DFT results

At the DFT (PBEsol) level, the hafnium gold silicide HfAu$_4$Si [#65] shows a formation energy of -0.25 eV per atom.

According to DFT-LDA, ZrCu3NiGa [R3m] (remark: doubtful: it includes the strain energy of another functional's geometry) has a formation energy of -0.28 eV per atom.

At the PBEsol+D3(BJ) level, Si$_2$Se$_3$S [#5] shows a formation energy of -0.46 eV per atom.

According to r2SCAN meta-GGA, CuHg$_2$AlSe$_2$S$_2$ [#42] has a formation energy of -0.54 eV per atom.

At the r2SCAN meta-GGA level, SrCaCdAsSb [Cmc21] shows a formation energy of -1.09 eV per atom.

According to r2SCAN meta-GGA, Na$_2$YAgI$_5$Br [#1] has a formation energy of -1.50 eV per atom.

At the r2SCAN meta-GGA level, Ga$_2$Al$_2$PN$_3$ [#25] shows a formation energy of -0.82 eV per atom.

According to PET-OMat-S (machine-learned potential), the cobalt nickel vanadium silicide CoNiVSi$_3$ [#24] has a formation energy of -0.43 eV per atom.

At the MACE-MPA-0+D3(BJ) (machine-learned potential) level, Be$_2$Zn$_3$S$_4$Se [#119] shows a formation energy of -0.89 eV per atom.

At the DFT (PBEsol) level, Pb6S5Se [C2/m] shows a formation energy of -0.56 eV per atom.

According to AM05, Ag2ScAlO4 [P-3m1] (1 + 1 superlattice) (remark: doubtful: it includes the strain energy of another functional's geometry) has a formation energy of -2.08 eV per atom.

At the r2SCAN meta-GGA level, intermetallic ScPt$_2$ [#139] shows a formation energy of -0.98 eV per atom.

At the rVV10 level, the zinc indium telluride ZnIn$_2$Te$_4$ [#160] shows a formation energy of -0.26 eV per atom.

At the DFT-LDA level, ZrTiPdPtSi2 [I212121] shows a formation energy of -0.89 eV per atom.

At the r2SCAN meta-GGA level, the indium gallium gold arsenide InGa$_2$AuAs$_4$ [#25] shows a formation energy of -0.21 eV per atom.

At the DFT-LDA level, HfSSe [#156] (remark: doubtful: it includes the strain energy of another functional's geometry) shows a formation energy of -1.50 eV per atom.

At the revTPSS level, intermetallic Ba$_2$MgAl$_7$ [#115] shows a formation energy of -0.20 eV per atom.

According to PBEsol+D3(BJ), Ba$_4$Tl$_3$InBi$_2$As$_2$ [#8] (remark: doubtful: it includes the strain energy of another functional's geometry) has a formation energy of -0.71 eV per atom.

At the optB88-vdW level, Ba2FeTaO6 [Fm-3m] (remark: not the ground state; doubtful: it includes the strain energy of another functional's geometry) shows a formation energy of -2.92 eV per atom.

At the DFT (PBEsol) level, Pb$_3$Zn$_2$Se$_2$Te$_3$ [#8] shows a formation energy of -0.33 eV per atom.

According to TM, In$_2$SbTe [#123] has a formation energy of -0.17 eV per atom.

According to r2SCAN meta-GGA, intermetallic Hf$_2$CuRh [#123] has a formation energy of -0.49 eV per atom.

According to HSE06 hybrid DFT, intermetallic MgZr$_3$ [#25] (remark: doubtful: it includes the strain energy of another functional's geometry) has a formation energy of 0.10 eV per atom.

At the r2SCAN meta-GGA level, intermetallic ZrRu$_4$Al$_3$ [#123] shows a formation energy of -0.74 eV per atom.

At the PET-MAD-S 1.6 (machine-learned potential) level, the zirconium titanium nitride ZrTi$_3$N$_2$ [#38] shows a formation energy of -1.43 eV per atom.

According to DFT (PBEsol), Y$_3$PSe$_2$ [#164] has a formation energy of -1.86 eV per atom.

According to DFT-LDA, the rubidium lithium tungsten oxide RbLiWO$_4$ [#82] (remark: doubtful: it includes the strain energy of another functional's geometry) has a formation energy of -2.48 eV per atom.

At the DFT-LDA level, the yttrium ruthenium silicide YRuSi [#129] shows a formation energy of -0.86 eV per atom.

According to r2SCAN meta-GGA, AlB2-type MgB2 [P6/mmm] has a formation energy of -0.18 eV per atom. In experiments on MgB2 (P6/mmm), the formation enthalpy is -51.5 kJ/mol (calorimetry).

According to SCAN+rVV10, SnSi$_2$O$_6$ [#5] has a formation energy of -2.56 eV per atom.

At the HSE06 hybrid DFT level, VNb2Pt [P42/mmc] (remark: doubtful: it includes the strain energy of another functional's geometry) shows a formation energy of -0.51 eV per atom.

At the SevenNet-l3i5 (machine-learned potential) level, intermetallic MoPt$_2$Co [#123] shows a formation energy of -0.24 eV per atom.